Simulation summary

PBE gives a sheet of In4N3Cl3 (remark: doubtful) a mh* (harmonic average over directions) of 0.200 m_e.
As measured, CdS (P63mc) has a longitudinal speed of sound of 4.25 km/s (single crystal, low temperature, resonant Brillouin scattering), a transverse speed of sound of 1.76 km/s and a Debye temperature of 215 K (from elastic constants, low-temperature limit, T = 0). PET-OMat-S+D3(BJ) (machine-learned potential) gives zinc-blende cadmium sulfide in F-43m, no. 216 a longitudinal wave velocity of the polycrystalline aggregate of 4.108 km s⁻¹, a polycrystalline shear wave velocity of 1.889 km s⁻¹ and a θD from elastic constants of 216.1 K.
In the lab, SiO2 (amorphous) shows an electron mass of 0.5 m_e (film, tunnelling effective mass, thermally grown thin oxide, Fowler-Nordheim tunnelling). PBE+D4 predicts that quartz (silica) in P3_221, no. 154 (remark: doubtful: the differences between the cells may be largely numerical noise or rounding) has a conduction-band effective mass of 0.50 m_e.
When MoFe (P42/mnm) is measured, the density is 9 g/cm³. PBE gives rhombohedral MoFe in R-3m, no. 166 (remark: not the ground state) a volumetric mass density of 9.235 g/cc, a nearest-neighbor distance averaged over all atoms of 2.662 Å, a lattice parameter a of 2.703 Å, a c lattice constant of 12.94 Å and an average distance from the Fe site to its 12 nearest neighbors of 2.683 Å.
r²SCAN+rVV10 predicts that orthorhombic Pb8SSe7 in Pmmm, no. 47 has a ΔHf of -0.70 eV per atom.
PET-MAD-S 1.6 (machine-learned potential) gives trigonal MgZnO2 in P3m1, no. 156 (+1.5% biaxial strain in the (0001) plane) an atomic volume of 12.1 Å³ per atom.
r2SCAN gives VMnB in Fmmm (on the lattice of NbMnB) a DOS within ~0.2 eV of EF of 0.812 states/eV per atom, a DOS spin polarization near EF of 10.32 % and a maximum spin magnetic moment on a single atom of 2.628 Bohr magnetons.
PBEsol predicts that orthorhombic Ga3AlP4 in Pmm2, no. 25 has an atomic volume of 20.2 Å³ per atom.
PET-OMat-S (machine-learned potential) gives tetragonal BiSc2InN4 in P4/mmm, no. 123 (+2% biaxial strain in the (001) plane, other dimensions held) a strain energy per atom of 12.15 meV atom⁻¹ and an average in-plane stress (tensile positive) of 6.856 GPa.
HSE06 gives orthorhombic CuInCl4 in Cmmm, no. 65 (at 6 GPa) a calculated Eg (direct) of 1.287 eV.
Measurements on PtGa2 (Fm-3m) find a = 5.923 Å (cubic). PBE gives CaF2-type PtGa2 a volumetric mass density of 10.24 g/cc, a nearest-neighbor distance averaged over all atoms of 2.602 Å, a lattice parameter a of 6.010 Å and an average distance from the Ga site to its 4 nearest neighbors of 2.602 Å.
LDA predicts that MgS in P63mc (+1.5% biaxial strain in the (0001) plane) has a calculated Eg (direct) of 2.837 eV.
PBEsol gives rhombohedral InGa4As2Sb3 in R3m, no. 160 (+1% biaxial strain in the (0001) plane) a DOS within ~0.2 eV of EF of 0.031 states/eV per atom, a strain energy per atom of 1.869 meV atom⁻¹ and an average in-plane stress (tensile positive) of 1.164 GPa.
r2SCAN gives monoclinic In6PAs5 in Pm, no. 6 (remark: doubtful: the gap is so narrow that the bands may be inverted) a mh* (harmonic average over directions) of 0.045 m_e.
rVV10 gives a nanosheet of PtSSe (-0.8% biaxial strain in its plane) a strain energy per atom of 1.562 meV atom⁻¹ and a mean normal membrane stress (tension positive) of -0.782 N/m.
PBEsol gives trigonal AlBN2 in P3m1, no. 156 (remark: without LO-TO splitting) a highest Γ-point phonon frequency of 1019 cm-1.
PBE+U gives orthorhombic MgTl2FeF6 in Cmmm, no. 65 a magnetic moment of 0.40 Bohr magnetons per atom.
In experiments on unstrained Ag3SbS3 (R3c), the volume is 21.94 Å³/atom (diffraction). PBEsol predicts that pyrargyrite silver thioantimonite in R3c, no. 161 (-1.6% biaxial strain in the (0001) plane) has an atomic volume of 21.2 Å³ per atom.
SevenNet-0 (machine-learned potential) gives rhombohedral CsInPb2F6 in R3, no. 146 an atomic volume of 22.9 Å³ per atom.
PBEsol predicts that triclinic TaVMoO8 in P1, no. 1 has a calculated band-gap energy of 1.07 eV.
HSE06 gives tetragonal Sr2TiCrO6 in P4/mmm, no. 123 a magnetic moment of 0.20 Bohr magnetons per atom.
PBEsol gives tetragonal SnSi4C3Ge2 in I-4m2, no. 119 a DOS within ~0.2 eV of EF of 0.145 states/eV per atom.
PBE predicts that cubic Ba2LaNbO6 in Fm-3m, no. 225 has a ΔHf of -2.98 eV per atom.
PBEsol gives Fe2AsO5 in Imma a maximum spin magnetic moment on a single atom of 3.698 Bohr magnetons.
PBEsol predicts that tetragonal NbNiAl2 in I-4m2, no. 119 has a DOS within ~0.2 eV of EF of 0.864 states/eV per atom and an average band velocity magnitude at EF of 2.873 10⁵ m/s.
When ZnTe (zincblende, F-43m) is measured, the hole mass is 0.65 m_e. PW91 gives wurtzite zinc telluride in P6_3mc, no. 186 a mh* (harmonic average over directions) of 0.210 m_e.
PBE gives tetragonal ZrNbCN in P4/mmm, no. 123 (+0.5% biaxial strain in the (001) plane) a DOS within ~0.2 eV of EF of 0.377 states/eV per atom, an average band velocity magnitude at EF of 7.604 10⁵ m/s, a strain energy per atom of 1.053 meV atom⁻¹ and an average in-plane stress (tensile positive) of 3.091 GPa.
Measurements on Si (Fd-3m) find a volume of 20.02 Å³/atom (diffraction). PBE predicts that diamond cubic Si in Fd-3m has an atomic volume of 20.4 Å³ per atom.
PBE+SOC predicts that a nanosheet of germanium ditelluride (GeTe2) (remark: doubtful) has a DOS within ~0.2 eV of EF of 0.362 states/eV per atom.
PBE gives trigonal Al2NP in P3m1, no. 156 (at 20 GPa) a lattice parameter a of 3.329 Å, a c lattice constant of 11.11 Å, a volumetric mass density of 3.083 g/cc, a nearest-neighbor distance averaged over all atoms of 1.986 Å, a shortest N–neighbor distance in the first coordination shell of 1.839 Å and a longest N–neighbour distance in the first coordination sphere of 1.967 Å.
GW (G0W0 from PBE) gives tetragonal BaCaTi2O6 in P4/mmm, no. 123 a calculated Eg (direct) of 3.461 eV.
PBEsol predicts that orthorhombic Au2PbPSb in Amm2, no. 38 has a lattice parameter a of 11.93 Å, a cell length b of 3.520 Å, a c lattice constant of 12.00 Å, a volumetric mass density of 9.934 g/cc, a nearest-neighbor distance averaged over all atoms of 2.486 Å and a shortest Sb–neighbor distance in the first coordination shell of 2.483 Å.